Computed values

When LaNiBe4 (space group P-6m2) is calculated with r2SCAN+rVV10, the magnetic moment is 0.00 μB per atom.
We ran r2SCAN on RhO(OH) (space group Pmn21) and found that its density is 6.83 g/cm³, its energy above competing phases is -49 meV/atom and its cohesive energy is 4.39 eV/atom.
We ran r2SCAN on SiO2 (space group I-42d) and found that its volume is 14.9 Å³ per atom. In experiments on SiO2 (P3221), the volume is 12.55 Å³/atom (diffraction).
When Bi2Te3 (space group C2/m) is calculated with HSE06, the computed band gap is 0.93 eV. In experiments on Bi2Te3 (R-3m), the band gap is 0.13 eV (298 K).
We ran HSE06, of the electrons alone, at long wavelengths on Ta2O3F4 (space group Cmcm) and found that its birefringence is 0.122 and its refractive index is 1.712.
We ran HSE06+D3 on NaMgAs (space group Pnma) and found that its volume is 20.2 Å³ per atom. As measured, NaMgAs (P4/nmm) has a volume of 23.26 Å³/atom (diffraction).
We ran r2SCAN+rVV10 on Tl4SnTeBr4 (space group R3m) and found that its magnetic moment is 0.00 μB per atom.
When Ba2Pt (space group R-3m) is calculated with PBEsol, the resistivity at 300 K of a square wire 8 nm wide, with spin-orbit coupling is 69.7 μΩ cm.
When PbNiF8 (space group R-3) is calculated with r2SCAN+rVV10, the volume is 11.4 Å³ per atom.
When LaSeF (space group P63/mmc) (temperature: 300) is calculated with Boltzmann equation in PET-MAD (on a structure that the potential relaxed and DFT didn't), the mean lattice thermal conductivity at 300 K by the Boltzmann equation in a learned potential is 3.90 W/(m K), the lattice thermal conductivity in its best direction at 300 K by the Boltzmann equation in a learned potential is 4.10 W/(m K), the lattice thermal conductivity in its worst direction at 300 K by the Boltzmann equation in a learned potential is 3.40 W/(m K), the ratio of the best direction's lattice thermal conductivity to the worst's at 300 K by the Boltzmann equation in a learned potential is 1.19, the mean lattice thermal conductivity with one isotope of each element at 300 K by the Boltzmann equation in a learned potential is 4.00 W/(m K) and the mean width of the phonons, as a share of their frequency, at 300 K by the Boltzmann equation in a learned potential is 1.7 %.
We ran r2SCAN on GaGeVO6 (space group C2) and found that its density is 2.99 g/cm³, its energy above competing phases is 65 meV/atom and its cohesive energy is 5.25 eV/atom.
When LiCaNb (space group P4/nmm) is calculated with r2SCAN, the volume is 25.4 Å³ per atom.